DFT results

At the DFT-PBE level, KMnSe2 in C2/c shows a mean atomic volume of 29.5 Å³ per atom.

According to DFT-PBE, Tl3TaSe4 in I-43m has a mean atomic volume of 32.8 Å³ per atom.

At the DFT-PBE level, Rb2KAlF6 in I4/m shows a mean atomic volume of 17.2 Å³ per atom.

According to DFT-r2SCAN, MgSO4 in I-4 has a mean atomic volume of 17.1 Å³ per atom. Experiment gives MgSO4 (Pnma) a volume of 11.35 Å³/atom (293 K, diffraction).

At the DFT-r2SCAN level, SrHfTeO6 in P312 shows a mean atomic volume of 14.8 Å³ per atom.

According to DFT-r2SCAN, rock-salt EuTe in Fm-3m has a mean atomic volume of 35.3 Å³ per atom. When EuTe (Fm-3m) is measured, the volume is 35.68 Å³/atom (diffraction).

According to DFT-HSE06, beta-Ca2SiO4 in P21/c has a mean atomic volume of 12.3 Å³ per atom. In experiments on it, the volume is 12.36 Å³/atom (diffraction).

According to DFT-r2SCAN, FeInO3 in R3m has a mean atomic volume of 11.8 Å³ per atom. In the lab, FeInO3 (P63/mmc) shows a volume of 11.67 Å³/atom (296 K, diffraction).